First-principles data

[PBE] dhcp Al [P63/mmc], +2% biaxial strain in the (0001) plane: computed band-gap energy = 0.0 eV [lab value: unstrained Al (Fm-3m): band gap = 0 eV (a metal, no gap)]
[PBEsol] W2IrNi [Pmm2]: computed band-gap energy = 0.0 eV
[PBE+D3(BJ)] LiCH3O3 [#33], (001) plane strained biaxially by -1.5%: lowest zone-center optical phonon frequency (negative if imaginary) = 51.40 cm^-1
[rev-vdW-DF2] CrSBr [#59], ε_[001] = +1.6%, uniaxial: a-axis lattice constant = 3.516 Å, b-axis lattice constant = 4.702 Å, lattice parameter c = 8.105 Å, calculated density = 4.063 g/cm³, ⟨d_NN⟩ = 2.423 Å, shortest bond length from S to its first coordination sphere = 2.380 Å [lab value: CrSBr (Pmmn): a = 3.513, b = 4.746, c = 7.917 Å (single crystal, 15 K, synchrotron single-crystal X-ray diffraction, on the paper's own axes); unstrained CrSBr (Pmmn): density = 4.099 g/cm³ (single crystal, 294 K, X-ray density, single-crystal X-ray diffraction)]
[PBE+D3(BJ)] ordered W0.5Mo0.5Te2 [#11]: atomic volume = 24 A^3/atom
[PET-OMat-S (machine-learned potential)] RuNiAl2 [P4/mmm], +1.6% uniaxial strain along [001] (remark: without LO-TO splitting): highest phonon wavenumber at q = 0 (without LO–TO splitting) = 361 cm^-1
[GW (G0W0 from PBE)] MoSeTe [#187], +5.4% shear deformation between [11-20] and [1-100]: computed band-gap energy = 0.7 eV
[PBEsol] Lu-Pt-In compound LuPtIn2 [#123]: DOS near E_F (about ±0.2 eV) = 0.536 states/eV per atom, average Fermi velocity = 6.964 10⁵ m/s
[PBE+D3(BJ)] TaPtS4 [P2/m], at 1 GPa: a-axis lattice constant = 5.387 Å, b-axis lattice constant = 3.487 Å, lattice parameter c = 5.955 Å, calculated density = 7.488 g/cm³, ⟨d_NN⟩ = 2.425 Å, shortest bond length from Ta to its first coordination sphere = 2.430 Å
[PBEsol] Zr3N4 [I-43d]: atomic volume = 16 A^3/atom
[SevenNet-0 (machine-learned potential)] MoZrTiN3 [P3m1]: ΔE_f = -1.2 eV/atom
[PBEsol] 2H-CuAlO2: a-axis lattice constant = 2.857 Å, lattice parameter c = 11.34 Å, calculated density = 5.075 g/cm³, ⟨d_NN⟩ = 1.878 Å [lab value: a = 2.863, c = 11.314 Å; CuAlO2 (rhombohedral, R-3m): density = 5.104 g/cm³ (X-ray)]
[r2SCAN] KBe3CoF9 [P-6c2]: net magnetization = 0.2 Bohr magnetons per atom
[LDA] AgAsSe2 [#166]: ΔE_f = 0.0 eV/atom [lab value: AgAsSe2 (phase not stated): formation enthalpy = -0.141 eV/atom (298 K, EMF)]
[PET-MAD-S 1.6 (machine-learned potential)] Ca2F3Cl [R3m], at 6 GPa: atomic volume = 15 A^3/atom
[HSE06] wurtzite SiC, at 5 GPa: computed E_g (direct) = 5.128 eV [lab value: SiC (3C, F-43m) at ambient pressure: smallest direct gap = 6.0 eV (298 K)]
[PBE] SnPbSSe, free-standing 2D crystal (remark: doubtful): ionization potential (IP) = 3.6 eV
[PBEsol] aluminum lutetium oxide AlLuO3 [#156]: ε_s = 12 [lab value: AlLuO3 (hexagonal): static permittivity = 10 (film, accumulation capacitance)]
[PW91] InSbOF5 [#12]: m_e* = 0.39 m0
[PBEsol] titanium silicide TiSi [#65], (010) plane strained biaxially by +4.5%: a-axis lattice constant = 3.798 Å, b-axis lattice constant = 3.799 Å, lattice parameter c = 3.960 Å, calculated density = 4.415 g/cm³, ⟨d_NN⟩ = 2.686 Å, shortest bond length from Ti to its first coordination sphere = 2.686 Å [lab value: unstrained TiSi (Pnma): density = 4.32 g/cm³ (X-ray)]
[PBEsol] strontium titanium oxide SrTiO3 [#62], constrained to the SrHfO3 lattice: m_e* = 0.61 m0 [lab value: SrTiO3 (Pm-3m): electron mass = 1.8 mₑ (roughly, a density-of-states mass, at light doping, below 9 K, from the electronic specific heat, on Nb-doped single crystals)]
[HSE06@PBE] rubidium calcium cadmium chloride Rb4Ca3CdCl12 [#229]: computed band-gap energy = 6.2 eV
[GFN1-xTB (tight binding)] bismuth selenide Bi2Se [#164] (remark: doubtful: it relaxed to a cell whose proportions differ from the given one's by over 8%): atomic volume = 28 A^3/atom
[r2SCAN] InGa3Sb3As [#156]: atomic volume = 29 A^3/atom